First-principles data

r²SCAN predicts that tetragonal Ir₃Zn (P4/mmm) has a density of states within about 0.2 eV of the Fermi level of 0.639 states/eV per atom and a mean Fermi velocity of 5.437 10⁵ m/s. r²SCAN gives monoclinic RbAgInF₆ (C2) (remark: doubtful: the average over energy may be far from the value at the Fermi level itself, and can even change the other way) a density of states within about 0.2 eV of the Fermi level of 0.620 states/eV per atom. vdW-DF-cx predicts that orthorhombic La₂Ag₃AuSi₄ (C222) (at 3 GPa) has a density of states within about 0.2 eV of the Fermi level of 0.250 states/eV per atom. mBEEF gives orthorhombic Y₂RuNiZn (Imm2) (+1% biaxial strain in the (001) plane) a density of states within about 0.2 eV of the Fermi level of 0.648 states/eV per atom. HSE06 gives cubic perovskite strontium ferrate(IV) (+4.5% uniaxial strain along [001]) a density of states within about 0.2 eV of the Fermi level of 0.080 states/eV per atom, a spin polarisation near the Fermi level of 100 %, a largest spin moment on one atom of 3.635 μB, an energy relative to the unstrained cell of 13.48 meV/atom and a uniaxial stress, positive in tension of 8.020 GPa. Experiment gives unstrained SrFeO3 (cubic perovskite, Pm-3m) an ordered moment of 2.7 μB (for Fe, spiral order, near-stoichiometric oxygen). LAK predicts that rhombohedral ordered AlAs₀.₄Sb₀.₆ (R3̄m) (-3% biaxial strain in the (11-20) plane) has a density of states within about 0.2 eV of the Fermi level of 0.390 states/eV per atom and a mean in-plane stress, positive in tension of -3.798 GPa. AM05 gives tetragonal MoAlC (P4/nmm) a density of states within about 0.2 eV of the Fermi level of 0.482 states/eV per atom. r²SCAN+SOC gives SrHgSn (P63mc) (+2% uniaxial strain along [0001]) a density of states within about 0.2 eV of the Fermi level of 0.121 states/eV per atom, an energy relative to the unstrained cell of 0.290 meV/atom and a uniaxial stress, positive in tension of 0.136 GPa. LDA predicts that Heusler TiCo₂Al (+2% uniaxial strain along [110], other dimensions held) has a density of states within about 0.2 eV of the Fermi level of 0.730 states/eV per atom, a mean Fermi velocity of 2.527 10⁵ m/s, a spin polarisation near the Fermi level of 25.88 % and a largest spin moment on one atom of 0.429 μB. In the lab, unstrained TiCo2Al (Fm-3m) shows an ordered moment of 0.35 μB (for Co). r²SCAN predicts that ε-titanium monoxide (-1.6% biaxial strain in the (10-10) plane) has a density of states within about 0.2 eV of the Fermi level of 0.107 states/eV per atom, an energy relative to the unstrained cell of 7.966 meV/atom and a mean in-plane stress, positive in tension of -7.834 GPa. LDA predicts that hexagonal zirconium monoxide (+1.6% uniaxial strain along [1-100], other dimensions held) has a density of states within about 0.2 eV of the Fermi level of 0.067 states/eV per atom. r²SCAN+SOC predicts that cubic W₃Te (Pm3̄n) has a density of states within about 0.2 eV of the Fermi level of 0.611 states/eV per atom. r²SCAN+rVV10 gives tetragonal Sr₂LaNi (P4mm) (on the lattice of Ca2LaNi) a density of states within about 0.2 eV of the Fermi level of 0.854 states/eV per atom and a mean Fermi velocity of 2.698 10⁵ m/s. HSE12s gives ZrTi3 (Cmcm) a density of states within about 0.2 eV of the Fermi level of 0.668 states/eV per atom. r²SCAN predicts that tetragonal LaN₂ (I4/mmm) has a density of states within about 0.2 eV of the Fermi level of 0.628 states/eV per atom, a mean Fermi velocity of 4.707 10⁵ m/s, a Drude plasma energy (mean over directions) of 5.540 eV, a Drude plasma energy (in the basal plane) of 4.666 eV, a Drude plasma energy (along c) of 6.966 eV and a resistivity times mean free path, ρλ (mean over directions) of 9.167 10⁻¹⁶ Ω m². r²SCAN gives hexagonal Zr₄C₂AsSe (P6̄m2) a density of states within about 0.2 eV of the Fermi level of 0.367 states/eV per atom. WC gives cubic Mg₆Tl₂N (Fm3̄m) a density of states within about 0.2 eV of the Fermi level of 0.428 states/eV per atom. r²SCAN+SOC gives tetragonal V₈Au (I4/mmm) (+2% biaxial strain in the (001) plane, other dimensions held) a density of states within about 0.2 eV of the Fermi level of 1.016 states/eV per atom. r²SCAN predicts that hexagonal Nb₄InC₂Se (P6̄m2) has a density of states within about 0.2 eV of the Fermi level of 0.397 states/eV per atom. SCAN gives orthorhombic Ta₂HfMoP₄ (Pmm2) a density of states within about 0.2 eV of the Fermi level of 0.216 states/eV per atom. PBEsol predicts that triclinic Ba₃SrN₄Br₂ (P1) (on the lattice of Ba3SrN4I2) has a density of states within about 0.2 eV of the Fermi level of 0.490 states/eV per atom. SCAN+rVV10 gives tetragonal Ni₅SiAs (P4/mmm) (+0.5% uniaxial strain along [001]) a density of states within about 0.2 eV of the Fermi level of 0.508 states/eV per atom. SOGGA predicts that rhombohedral Au₂CuAg₂Sn (R3m) has a density of states within about 0.2 eV of the Fermi level of 0.345 states/eV per atom. r²SCAN predicts that orthorhombic Ta₃Ga (Pmmn) has a density of states within about 0.2 eV of the Fermi level of 0.741 states/eV per atom.